Calculated properties

- ZrTaV2Ge2 [P4mm], Hf substituting for Zr, 1 in 4: rVV10 (remark: doubtful: it includes the strain energy of another functional's geometry) substitution energy 0.2 eV
- tetragonal Zn4Cr (110) [No. 87], 12.6 Å film: vdW-DF magnetic moment 0.7 μB per atom
- orthorhombic CrAsSe [No. 29], neutral point defect Se_Cr, 24-atom cell: MS0 net spin moment of the cell 20 μB, largest spin moment on one atom 2.965 μB
- trigonal Pt3SnZrSe10 [No. 156], neutral point defect Va_Pt (site 2 of 3), 45-atom cell, from the pure elements: optB88-vdW (remark: doubtful: it includes the strain energy of another functional's geometry) formation energy 3.1 eV
- cubic AlAg (001) [No. 227], 8.0 Å film: DFT-LDA calculated band gap 0.0 eV
- In2Al3GaN6 [Pm]: HSE06 hybrid DFT density 5.331 g/cm³, mean distance to the nearest neighbour 1.930 Å, lattice constant a 4.542 Å, lattice constant b 3.231 Å, lattice constant c 9.855 Å, β of the conventional cell 90.03 °
- orthorhombic Rh3Ni3MnTa [No. 38]: DFT-LDA density of states within about 0.4 eV of the Fermi level 1.063 states/eV per atom, spin polarisation near the Fermi level 19.48 %, largest spin moment on one atom 3.150 μB
- tetragonal AlCu8 (110) [No. 139], 10.8 Å film: r2SCAN meta-GGA calculated band gap 0.0 eV
- hexagonal Zn3Cu2PtHf3 (10-10) [No. 189], 11.8 Å film: HSE06 hybrid DFT (remark: doubtful: it includes the strain energy of another functional's geometry) surface energy 2.1 J/m²
- tetragonal AlRh3Ca2Si4 [No. 115], neutral point defect Va_Si (site 2 of 3), 30-atom cell: DFT (PBEsol) density of states within about 0.4 eV of the Fermi level 0.515 states/eV per atom
- hexagonal Nb3CN2 [No. 187], point defect O_N (site 2 of 3), 1 in 16: DFT (PBEsol) density of states within about 0.4 eV of the Fermi level 0.363 states/eV per atom
- hexagonal Al5Mn [No. 189], neutral point defect Va_Mn, 36-atom cell, Mn-rich: BEEF-vdW (remark: doubtful: it includes the strain energy of another functional's geometry) formation energy 2.8 eV
- trigonal In3Ru2Sc3 [No. 157], neutral point defect In_Sc, 24-atom cell: optPBE-vdW density of states within about 0.4 eV of the Fermi level 0.693 states/eV per atom
- tetragonal Rh4TiZr3 (110) [No. 123], 6.6 Å film: r2SCAN meta-GGA work function 3.9 eV
- monoclinic Ni4Pd (100) [No. 12], 3.6 Å film: PET-OMat-S (machine-learned potential) surface energy 2.0 J/m²
- tetragonal RuTi2Si2 (100) [No. 127], 6.1 Å film: r2SCAN meta-GGA density of states within about 0.2 eV of the Fermi level 0.703 states/eV per atom
- HfTi4NbN6 [Pm], neutral N vacancy (next to 1 Nb and 5 Ti), 24-atom cell: r2SCAN meta-GGA mean outward shift of the defect site's first shell of neighbours 0.064 Å, largest shift of a host atom 0.093 Å
- tetragonal CuInTe2 (copper indium telluride) [No. 122]: HSE06 hybrid DFT calculated widest gap near the Fermi level 1.038 eV, calculated gap between filled and empty levels 1.038 eV; vs expt.: band gap = 0.95 eV
- triclinic AgCr3O8 [No. 2], neutral point defect Va_Cr (6-fold site), 36-atom cell: r2SCAN meta-GGA mean outward shift of the defect site's first shell of neighbours 0.255 Å, largest shift of a host atom 0.384 Å
- trigonal CrLiRbO4 [No. 159], neutral point defect Va_Cr, 42-atom cell, from the pure elements: r2SCAN meta-GGA (remark: doubtful) formation energy 14.9 eV
- monoclinic Zn4Ba3Ge2 [No. 12], neutral point defect B_i, 27-atom cell: r2SCAN meta-GGA largest shift of a host atom 0.581 Å
- trigonal GaIn5Se3S3 [No. 156], point defect Si_Ga, 1 in 4: revPBE0 calculated gap between filled and empty levels 0.000 eV
- tetragonal Zn4LaMg8 [No. 139], point defect Al_Zn (site 1 of 2), 1 in 16: OFR2 (remark: doubtful: it includes the strain energy of another functional's geometry) substitution energy 0.0 eV
- trigonal Zn2Au2YMg (11-20) [No. 164], 6.7 Å film: PET-MAD-S 1.6 (machine-learned potential) surface energy 1.3 J/m²
- triclinic Bi3In3Te2Se4 [No. 1]: r2SCAN meta-GGA calculated band gap 0.8 eV
- Ni2AgSn [Ama2], (100) surface, 8.8 Å film: r²SCAN+SOC density of states within about 0.2 eV of the Fermi level 0.705 states/eV per atom
- tetragonal WGe2 (tungsten digermanide) [No. 139], point defect Li_Ge, 1 in 18: DFT (PBEsol) density of states within about 0.4 eV of the Fermi level 0.324 states/eV per atom
- monoclinic Ga2In2Se3Te [No. 6], ultrathin sheet, 2 layers: HSE06+D3 calculated band gap 1.6 eV
- monoclinic CoZr2Si2 (010) [No. 12], 7.7 Å film: r2SCAN meta-GGA density of states within about 0.2 eV of the Fermi level 0.844 states/eV per atom
- Fe2RhAu [I4/mmm], (100) surface, 7.6 Å film: DFT (PBEsol) surface energy 2.3 J/m²
- orthorhombic Rh2O3 (rhodium sesquioxide) [No. 60], (010) surface, 7.7 Å film: HSE06 hybrid DFT calculated band gap 0.6 eV; vs expt.: bulk Rh2O3 (I, R-3c): band gap = 1.4 eV
- orthorhombic MoZrSi (010) [No. 62], 7.0 Å film: HSE06 hybrid DFT (remark: doubtful: it includes the strain energy of another functional's geometry) surface energy 2.7 J/m²